First-principles data

## RhCo3Ag3Au (space group P-4m2), on the lattice of RhCo3Ag3Cu
PBEsol+DMFT results
max. long-lived d moment (PM state): 1.730 μB
max. d-shell μ_inst: 1.902 μB

## B6P5As (space group Cm), +3.38% shear strain between [001] and [010]
HSE06 results
calculated smallest direct gap: 2.110 eV

## Pd5Ag (space group C2/m), -2% biaxial strain in the (001) plane
r²SCAN+D3(BJ)-ATM results
average DOS within approximately ±0.2 eV of the Fermi level: 1.527 states/eV per atom
strain energy: 11.75 meV atom⁻¹
average in-plane stress (tensile positive): -6.686 GPa

## In2GaAlSb4 (space group R3m)
r2SCAN results
density ρ: 5.247 g/cm3
mean nearest-neighbour distance: 2.723 Å
a-axis length: 4.495 Å
lattice parameter c: 44.14 Å
avg. NN distance at the Sb site (4 neighbors): 2.756 Å

## Y3TiO (space group Pm-3m), on the lattice of Y3ZrO
LDA results
calculated Eg: 0.00 eV

## Sr2Mg2ZnCu3Si4 (space group Cm)
HSE06 results
V/N: 18.9 Å^3/atom

## Al5N3PAs (space group R3m)
PET-MAD-S 1.6 (machine-learned potential) results
formation energy: -0.87 eV/atom

## HfTiIn4Al6 (space group I-42m)
PBEsol results
softest optical mode frequency at q = 0 (negative if unstable): 64.97 cm⁻¹

## Hf4AuAsO2 (space group P-6m2)
r2SCAN results
density ρ: 13.54 g/cm3
mean nearest-neighbour distance: 2.399 Å
a-axis length: 3.388 Å
lattice parameter c: 12.56 Å
avg. NN distance at the Hf site (3 neighbors): 2.291 Å

## AuPd2InSn4 (space group P-3m1)
SOGGA results
remark: doubtful: it includes the strain energy of another functional's geometry
formation energy: -0.34 eV/atom

## Sr2RhPt3Si4 (space group P-4m2)
PBEsol results
remark: without LO-TO splitting
highest-frequency Γ mode without LO–TO splitting: 333 cm⁻¹

## MgCdZn2O4 (space group R3m), +3% biaxial strain in the (11-20) plane, other dimensions held
LDA results
hole effective mass mh* harmonically averaged over directions: 0.467 mₑ
strain energy: 20.89 meV atom⁻¹
average in-plane stress (tensile positive): 8.503 GPa

## C14H24Sn2 (space group C2/m), on the lattice of C14H24Ge2
r²SCAN+D3(BJ) results
remark: doubtful
electron band mass: 1.91 mₑ

## TaSe2 (space group Fmm2)
HSE12 results
calculated Eg: 0.00 eV
observed: TaSe2 (P63/mmc): band gap 0 eV (a metal, no gap)

## MgMnIn4Se8 (space group R3m)
PET-OMat-S (machine-learned potential) results
remark: not the ground state
Hill shear modulus: 16.90 GPa
VRH Young's modulus: 45.53 GPa
c11: 83.72 GPa
c12: 38.73 GPa
c13: 30.77 GPa
c33: 80.14 GPa

## α-cristobalite GeO2 (space group P41212)
PET-OMat-S (machine-learned potential) results
V/N: 15.7 Å^3/atom
observed: GeO2 (P42/mnm): volume 9.26 Å³/atom (diffraction)